Computed values

According to DFT-PBEsol, AlGaSSe2 (Cc) has a hole mass (harmonic mean over directions) of 0.434 m_e, a shear modulus (Hill average) of 11.87 GPa, a Young's modulus (Hill average) of 31.12 GPa, a highest zone-centre vibration of the computed cell of 476.6 cm⁻¹, an energy of mixing from Ga2SSe2 and Al2SSe2 in the I41md structure of 2.650 meV/atom and a Poisson's ratio (Hill average) of 0.311.
Measurements on BN (F-43m) find a highest zone-centre phonon of 1055 cm⁻¹ (zinc blende, UV Raman). According to rVV10, BN (F-43m) (remark: without LO-TO splitting) has a highest zone-center phonon frequency of 1007 cm⁻¹.
According to DFT-PBEsol, AcK$_{2}$LaSe$_{4}$ (P2/m, #10) has a static dielectric constant of 12.4.
At the DFT (r2SCAN) level, FrNbS$_{2}$Se$_{2}$Tl$_{2}$ (Fmm2, #42) shows a mean distance from Se to its nearest neighbour of 2.439 Å.
At the HSE12 level, HgIn$_{4}$SSb$_{4}$ (R3m, #160) (+2% uniaxial strain parallel to [1$\bar{1}$00]) shows a calculated band gap of 0.37 eV.
According to HISS, AsGaHgS (R3m, #160) has a calculated band gap of 1.27 eV.
At the DFT (r2SCAN) level, ε-Ag$_{3}$Sn (Pmmn, #59) (remark: without LO-TO splitting) shows a highest zone-center phonon frequency of 152 cm⁻¹.
At the DFT-PBEsol level, VCo2Zn (Fm-3m) shows a calculated band gap of 0.00 eV.